Calculated properties

formula; symmetry; system; functional; remark; result; experiment
PbTiS3; Amm2; -; PBE; -; V/N 23.7 Å³ per atom; -
ordered CoPdSi0.5Ge0.5; P3m1, #156; -2.25% [0001] uniaxial strain; PBEsol; -; "lattice constant a 4.035 Å; unit-cell parameter c 5.375 Å; mass per unit volume 9.452 g/cc; average nearest-neighbor distance 2.393 Å; distance from silicon to the closest atom in its first coordination shell 2.331 Å; longest Si bond length in the first coordination shell 2.331 Å"; -
VTiP2; Imm2, #44; (010) plane strained biaxially by +1.6%; LDA; -; V/N 14.0 Å³ per atom; -
BiSbS3; R3m, #160; -; MACE-MPA-0+D3(BJ) (machine-learned potential); without LO-TO splitting; maximum zone-center phonon frequency (no LO-TO splitting) 277 cm⁻¹; -
YAgCs2F6; Fm-3m, #225; -; r2SCAN; -; hole effective mass (harmonic mean over directions) 2.642 m_e; -
Nb2BiLiO6; P4/mmm, #123; -; PBE; -; "mass per unit volume 6.324 g/cc; average nearest-neighbor distance 2.166 Å; lattice constant a 4.009 Å; unit-cell parameter c 8.134 Å; ⟨d_NN⟩ (Nb site, 6-fold coordination) 2.014 Å"; -
Sr2CsAsI2; P-6m2, #187; -; PBEsol; without LO-TO splitting; maximum zone-center phonon frequency (no LO-TO splitting) 167 cm⁻¹; -
SnSi5C6; C2, #5; (100) plane strained biaxially by +1.6%; SevenNet-0 (machine-learned potential); -; "strain energy 7.715 meV/atom; average in-plane stress (σ_xx + σ_yy)/2 (tensile > 0) 6.711 GPa"; -
Al9Co8Ti13; R3m, #160; -; PBE; -; computed lowest unoccupied minus highest occupied band energy on the Brillouin-zone sampling grid (can exceed the band gap, 0 if smaller than 0.1 eV) 0.00 eV; -
GeCSe4; Cc; -; optB86b-vdW; -; electron effective mass m* 1.26 m_e; -
Cu3Cd3P4; P-42m, #111; under an applied pressure of 4 GPa; LDA; -; V/N 17.4 Å³ per atom; -
Al2TiLaO6; I-42m, #121; at the lattice parameters of LaYAl2O6; PBE; -; "average nearest-neighbor distance 2.013 Å; ⟨d_NN⟩ (Ti site, 4-fold coordination) 2.157 Å"; -
Ta2FeB2; P4/mbm; -; PBE; -; formation energy per atom -0.68 eV per atom; -
willemite-II Si3N4; -; under biaxial strain of +3% in the (111) plane, other dimensions fixed; PBE0@PBE; -; computed electronic band gap 5.71 eV; unstrained Si3N4 (amorphous): band gap 5.0 eV (stoichiometric)
VWTa4C6; P3m1, #156; under biaxial strain of -3.6% in the (0001) plane, other dimensions fixed; PBE; -; "DOS within ~0.4 eV of E_F 0.353 states/eV per atom; strain energy 72.66 meV/atom; average in-plane stress (σ_xx + σ_yy)/2 (tensile > 0) -32.17 GPa"; -
α-cristobalite SiO2; -; +2% [001] uniaxial strain; SevenNet-l3i5 (machine-learned potential); without LO-TO splitting; maximum zone-center phonon frequency (no LO-TO splitting) 1183 cm⁻¹; unstrained SiO2 (P41212): highest zone-centre phonon 1196 cm⁻¹ (powder, infrared spectroscopy)
cinnabar-phase CdTe; -; (0001) plane strained biaxially by +0.75%; r²SCAN0; -; computed electronic band gap 1.68 eV; unstrained CdTe (F-43m): band gap 1.56 eV (0 K)
ordered GaSe0.5S0.5; P-6m2, #187; +2% [1-100] uniaxial strain; PBE+D3(BJ); -; "lattice constant a 3.744 Å; unit-cell parameter c 15.63 Å; mass per unit volume 4.437 g/cc; average nearest-neighbor distance 2.419 Å; distance from sulfur to the closest atom in its first coordination shell 2.383 Å; longest S bond length in the first coordination shell 2.399 Å"; -
VNb3O8; C222, #21; -; WC; -; V/N 11.3 Å³ per atom; -
RuTi2LaO6; Cm, #8; -; PBE; -; "DOS within ~0.2 eV of E_F 0.229 states/eV per atom; spin polarization near the Fermi level -99.52 %; largest atomic spin magnetic moment 2.635 μ_B"; -
Fe2S3; R-3c, #167; -; PBE; -; "lattice constant a 5.835 Å; unit-cell parameter c 14.00 Å; mass per unit volume 5.017 g/cc; average nearest-neighbor distance 2.251 Å; distance from iron to the closest atom in its first coordination shell 2.251 Å; longest Fe bond length in the first coordination shell 2.257 Å"; Fe2S3 (phase not stated): density 4.3 g/cm³ (293 K)
Mo4W3; R3m, #160; +0.75% [0001] uniaxial strain; PBEsol; -; "DOS within ~0.2 eV of E_F 0.538 states/eV per atom; strain energy 0.753 meV/atom; σ (uniaxial, tension positive) 2.312 GPa"; -
PdNd2O4; I4/mmm, #139; -; SevenNet-0 (machine-learned potential); -; min. optical phonon freq. at Γ (imag. as negative) -54.44 cm⁻¹; -
Fe4SnSi3; R3; -; PET-OMat-S (machine-learned potential); -; min. optical phonon freq. at Γ (imag. as negative) 141.8 cm⁻¹; -
SnLa2CaO6; R-3, #148; -; HSE06; -; computed minimum direct band gap 5.781 eV; -
ordered LaAuGe0.5Sn0.5; P3m1, #156; -; PET-MAD-S 1.6 (machine-learned potential); -; bulk modulus 67 GPa; -
Co2Si; P63/mmc; at 3 GPa; PET-OMat-S (machine-learned potential); -; V/N 10.6 Å³ per atom; Co2Si (Pnma) at ambient pressure: volume 10.89 Å³/atom (diffraction)
ZnSn2CaO4; P4mm, #99; -; PBE+D3(BJ); -; "mass per unit volume 5.607 g/cc; average nearest-neighbor distance 2.154 Å; lattice constant a 3.969 Å; unit-cell parameter c 7.650 Å; ⟨d_NN⟩ (Ca site, 4-fold coordination) 2.266 Å"; -
WSe2; -; two-dimensional structure, biaxial in-plane strain ε = +2%; r2SCAN; -; ionization potential 5.44 eV; -
Mg10ZnPb; P-62m; -; PBE; -; computed electronic band gap 0.00 eV; -
ordered AlP0.5As0.5; R3m, #160; (0001) plane strained biaxially by +3%; PBEsol; -; "strain energy 19.71 meV/atom; average in-plane stress (σ_xx + σ_yy)/2 (tensile > 0) 4.706 GPa"; -
NbHf2TiSe8; Cmm2, #35; -; PBEsol; -; formation energy per atom -0.98 eV per atom; -